According to r²SCAN, orthorhombic Rb4HI2Cl [Cmmm, orthorhombic] has a density ρ of 2.955 g/cm^3, a mean nearest-neighbour distance of 3.251 Å, a lattice parameter a of 10.01 Å, a unit-cell parameter b of 14.28 Å, a cell length c of 4.972 Å and an average distance from Cl to its 6 nearest neighbors of 3.620 Å. At the WC level, trigonal Ga2Al2SrBaO8 [P-3, trigonal] (under biaxial strain of -0.5% in the (0001) plane) shows an atomic volume of 14.0 Å³ per atom. At the MACE-MPA-0 (machine-learned potential) level, tetragonal InNiY2 [P4/mmm, tetragonal] shows an atomic volume of 23.1 Å³ per atom. According to MACE-MPA-0 (machine-learned potential), tetragonal Zn2CuMgSe4 [I-42m, tetragonal] has a formation energy per atom of -0.66 eV/atom. According to PBEsol, rhombohedral Er2SbSe [R-3m, rhombohedral] has a calculated E_g of 0.00 eV. At the PET-OMAD-S (machine-learned potential) level, tetragonal In5Ag [P4/mmm, tetragonal] shows a bulk modulus K of 46 GPa. According to r2SCAN+rVV10, tetragonal GaMoNbTi [P4mm, tetragonal] has a density of states within about 0.2 eV of the Fermi energy of 0.398 states/eV per atom and an average v_F of 3.242 10⁵ m/s. At the r²SCAN level, orthorhombic InSnAu4 [Cmmm, orthorhombic] shows an atomic volume of 19.8 Å³ per atom. According to HSE06, Ga [Cmcm] (at 3 GPa) (remark: doubtful: it relaxed to a cell whose proportions differ from the given one's by over 8%) has a calculated E_g of 0.00 eV. In the lab, Ga (Cmce) at ambient pressure shows a band gap of 0 eV (a metal, no gap). At the PBEsol level, monoclinic La6As3PSe2 [C2, monoclinic] shows a formation energy per atom of -1.76 eV/atom. According to PBEsol, triclinic BaCl4 [P-1, triclinic] has a lowest zone-center optical phonon frequency (negative if imaginary) of 45.93 1/cm, a mean clamped-ion dielectric constant of 4.142 and a static refractive index n(0) averaged over directions of 2.035. At the PBEsol level, tetragonal Cd4MgSe2Te3 [I-4m2, tetragonal] shows a formation energy per atom of -0.57 eV/atom. At the OFR2 level, cubic TaZr3C [Pm-3m, cubic] shows an atomic volume of 18.6 Å³ per atom. At the LDA level, Ta3W2Mo [Cmm2] shows an atomic volume of 16.2 Å³ per atom. At the PET-MAD-S 1.6 (machine-learned potential) level, tetragonal Rb2SeCl4I2 [I4/mmm, tetragonal] shows an atomic volume of 33.5 Å³ per atom. According to PBEsol+D3(BJ), tetragonal AlCu2AgS4 [I-42m, tetragonal] has an atomic volume of 18.2 Å³ per atom. According to HSE06, hexagonal VRu2Ta2N5 [P-6m2, hexagonal] has a density of states within about 0.2 eV of the Fermi energy of 0.509 states/eV per atom. At the rVV10 level, trigonal ZrHf2Se2Te4 [P3m1, trigonal] (remark: without LO-TO splitting) shows a highest Γ-point phonon frequency of 222 1/cm. According to LDA, CsK2AsO4 [I-42m] (at 2.5 GPa) has an atomic volume of 17.8 Å³ per atom. At the PBEsol level, tetragonal GaAgSiSe4 [I-4, tetragonal] shows a bulk modulus K of 38 GPa. According to PBEsol, tetragonal Na2KSbO4 [I-42m, tetragonal] (keeping the RbNa2SbO4 lattice) has a calculated E_g^dir of 2.737 eV. According to HSE06, orthorhombic Al3Ga2P5 [Imm2, orthorhombic] has a calculated E_g^dir of 2.323 eV. At the HSE06 level, orthorhombic AlInPBi [Pmm2, orthorhombic] (remark: without LO-TO splitting) shows a highest Γ-point phonon frequency of 356 1/cm. At the TPSSh level, rhombohedral PbK2Se2O8 [R-3m, rhombohedral] (under biaxial strain of -1.6% in the (11-20) plane) shows a calculated E_g of 4.75 eV.